At the MS-PBEl level, Al₃Pd₄La₂Si (space group P-4m2, tetragonal) (remark: doubtful) shows a DOS within ~0.2 eV of EF of 0.618 states/eV per atom.
At the DFT (PBEsol) level, YAgSi (space group P63/mmc) shows a DOS within ~0.2 eV of EF of 0.376 states/eV per atom, a Voigt–Reuss–Hill shear modulus of 52.99 GPa, a modulus of elasticity (Hill average) of 134.2 GPa, an elastic stiffness coefficient c11 of 198.8 GPa, an elastic stiffness coefficient c12 of 75.80 GPa and an elastic stiffness coefficient c13 of 63.23 GPa.
According to PET-OMat-S (machine-learned potential), Cr₃V₅ (space group P4/mmm, tetragonal) ([110] axis strained uniaxially by +1%) has a volume per atom of 12.7 A^3/atom.
According to HSE12s, CsCl-type lanthanum antimonide has a DOS within ~0.2 eV of EF of 0.488 states/eV per atom and an average vF of 4.239 10⁵ m/s.
At the PET-OMat-S (machine-learned potential) level, HfTaW2C4 (space group C2/m) (+0.8% biaxial strain in the (001) plane) shows an E_strain of 2.740 meV atom⁻¹ and a direction-averaged in-plane stress σip (positive for tension) of 4.914 GPa.
According to DFT (PBEsol), Sr6N2BiAs (space group Fm-3m) has a min. optical phonon freq. at Γ (imag. as negative) of -31.87 cm-1.
At the SevenNet-l3i5 (machine-learned potential) level, Sn₆PdCu (space group R-3, rhombohedral) shows an elastic stiffness coefficient c44 of 5.94 GPa, a ν (Hill average) of 0.446, a vL (polycrystal) of 2.839 km s⁻¹, a polycrystalline transverse sound velocity of 0.887 km s⁻¹ and a Debye characteristic temperature from elastic data of 103.3 K.
At the DFT (PBEsol) level, AlGa₂P₃ (space group Cm, monoclinic) (ordered Cm structure with 44% unlike-atom pairs) shows a heat of formation of -0.45 eV per atom.
At the MACE-MPA-0 (machine-learned potential) level, LaYNa₂O₄ (space group P2/m, monoclinic) shows a volume per atom of 15.4 A^3/atom.
According to DFT (r2SCAN), α-cristobalite SiO2 (space group P41212) (+4.5% shear strain between [001] and [100]) (remark: doubtful: the cell may not be fully relaxed) has a calculated direct band gap of 6.267 eV. When unstrained SiO2 (P42/mnm) is measured, the optical gap is 8.75 eV (single crystal, 290 K, optical absorption threshold).
At the optB88-vdW level, PbMn₄Sc₄Si₃ (space group I4mm, tetragonal) (AFM, alternating (110) planes) shows a DOS within ~0.4 eV of EF of 0.905 states/eV per atom and a maximum local spin moment of 0.000 Bohr magnetons.
At the DFT-LDA level, Re2CrMn3 (space group R-3m) (remark: doubtful: it includes the strain energy of another functional's geometry) shows a heat of formation of -0.13 eV per atom.
According to BLYP, Ir3NiCu2 (space group P4mm) has a DOS within ~0.2 eV of EF of 0.978 states/eV per atom.
According to BEEF-vdW, V₂Sr₃Se₇ (space group I4/mmm, tetragonal) (at 3 GPa) has a calculated band gap of 0.00 eV.
According to SCC-DFTB+LJ (tight binding), C₃₄H₁₆ (space group P2₁/c, monoclinic) (under biaxial strain of -0.75% in the (001) plane) has an electron effective mass m* of 7.11 m₀.
At the MACE-MPA-0 (machine-learned potential) level, Zn₃CdMg₃O₇ (space group R3m, rhombohedral) (under biaxial strain of +2.4% in the (0001) plane) shows an E_strain of 9.192 meV atom⁻¹ and a direction-averaged in-plane stress σip (positive for tension) of 4.597 GPa.